Computed values

Within rev-vdW-DF2, HgSnS2 (P4/mmm) is found to have a calculated band gap of 0.00 eV.
Within DSH, rhombohedral MgZn4S3Se2 (R3m) is found to have a calculated smallest direct gap of 3.292 eV.
Within r2SCAN+D3(BJ)-ATM, CAsO3 (R-3m) is found to have a hole mass (harmonic mean over directions) of 0.706 m_e.
tetragonal FeGe2 (I4/mcm) (at 6 GPa) was studied in DFT (PBEsol), where its lowest optical phonon at the zone centre (negative if imaginary) equals 154.5 cm⁻¹.
Within r2SCAN meta-GGA, monoclinic Pt5Ga (P2/m) is found to have a volume of 15.1 Å³ per atom.
Within DFT-LDA, galena (PbS) (+1.5% uniaxial strain along [110]) (remark: without LO-TO splitting) is found to have a highest zone-center phonon of 95 cm⁻¹. In the lab, unstrained PbS (Fm-3m) shows a highest zone-centre phonon of 65 cm⁻¹ (at 300 K).
rhombohedral In2Ga3AsP4 (R3m) was studied in PET-OMat-S+D3(BJ) (machine-learned potential), where its shear modulus (Hill average) equals 36.25 GPa, its Young's modulus (Hill average) equals 92.65 GPa, its elastic constant C11 equals 120.5 GPa, its elastic constant C12 equals 42.94 GPa, its elastic constant C13 equals 39.00 GPa and its elastic constant C33 equals 143.6 GPa.
hexagonal Ti6InSn (P-6m2) was studied in SCAN+rVV10, where its volume equals 17.7 Å³ per atom.